Simulation summary

When Ag2Au3Zn (P4/mmm) is calculated with DFT (PBEsol) (remark: without LO-TO splitting), the top optical phonon is 180 cm-1.

When L10 NiFe (P4/mmm) (+1.5% equibiaxial strain in (110)) is calculated with EAM (force field) (remark: without LO-TO splitting), the top optical phonon is 468 cm-1.

Experimentally, ZnGeN2 (Pna21) has a highest zone-centre phonon of 785.9 cm⁻¹ (single crystal, polarized micro-Raman). We ran DFT-LDA on ZnGeN₂ (R3̄m) (remark: without LO-TO splitting) and found that its top optical phonon is 644 cm-1.

We ran HSE06 hybrid DFT on Ba₂SrPbPt₂O₆ (Cm) (+1.6% biaxial strain in (010), no Poisson relaxation) (remark: without LO-TO splitting) and found that its top optical phonon is 595 cm-1.

Measurements on unstrained SrMoO4 (I41/a) find a highest zone-centre phonon of 887 cm⁻¹ (powder, Raman). When scheelite-type SrMoO₄ (+4.5% biaxial strain in (100), no Poisson relaxation) is calculated with DFT (PBEsol) (remark: without LO-TO splitting), the top optical phonon is 871 cm-1.

We ran MACE-MPA-0 (machine-learned potential) on Hf₂GePtS₈ (C2/m) (remark: without LO-TO splitting) and found that its top optical phonon is 325 cm-1.

We ran MACE-MPA-0 (machine-learned potential) on Mn2N (P63/mmc) (+3.6% biaxial strain in the (0001) plane) (remark: without LO-TO splitting) and found that its top optical phonon is 409 cm-1.

We ran r2SCAN meta-GGA on MgLu2GeO6 (R-3) (remark: without LO-TO splitting) and found that its top optical phonon is 727 cm-1.

We ran PET-OMAD-S+D3(BJ) (machine-learned potential) on Na2YBiTe4 (P2/m) (remark: without LO-TO splitting) and found that its top optical phonon is 179 cm-1.

When Hg₃ZnSe₂Te₂ (Amm2) (in the Cd₃ZnSe₂Te₂ lattice) is calculated with r2SCAN meta-GGA (remark: without LO-TO splitting), the top optical phonon is 171 cm-1.

We ran PET-OMat-S (machine-learned potential) on AgF2 (P21/c) (+0.5% biaxial strain in the (001) plane) (remark: without LO-TO splitting) and found that its top optical phonon is 438 cm-1.

We ran r2SCAN meta-GGA on LaPdGe2Si (I4mm) (+2% biaxial strain in the (100) plane, other dimensions held) (remark: without LO-TO splitting) and found that its top optical phonon is 311 cm-1.